DFT results

Experimentally, Pd (Fm-3m) has a volume of 14.71 Å³/atom (diffraction). DFT (PBE) predicts that Pd (palladium) has a volume per atom of 15.3 Å3/atom.
HSEsol predicts that a sheet of HfSSe has a computed smallest valence-to-conduction band gap at the same k-point of 2.310 eV.
DFT (PBE) predicts that Al3InP4 (P-43m) has a volume per atom of 22.1 Å3/atom.
PET-MAD-S 1.6 (machine-learned potential) predicts that GeO4Si (P2_1/c) (+2.4% (010) biaxial strain, out-of-plane dimension fixed) has an energy relative to the unstrained structure of 19.86 meV per atom and a mean in-plane stress σ_∥ (positive = tensile) of 14.83 GPa.
DFT (PBEsol) predicts that Sr2STe (R-3m) has a density ρ of 4.463 g/cm³, an average distance from each atom to its closest neighbor of 3.099 Å, an a of 4.434 Å, a lattice constant c of 21.96 Å and an average of the 6 shortest interatomic distances from the Sr site of 3.150 Å.
PET-OMat-S (machine-learned potential) gives Cu6GaPb (Pmm2) a volume per atom of 14.2 Å3/atom.
MS2 predicts that Nb2PdSi4Zr (Pm) has a density of states N(E) averaged over approximately E_F ± 0.2 eV of 0.516 states/eV per atom.
rigid-ion Morse (force field) gives MnZn5O6 (Cm) (remark: not the ground state) a volume per atom of 12.0 Å3/atom.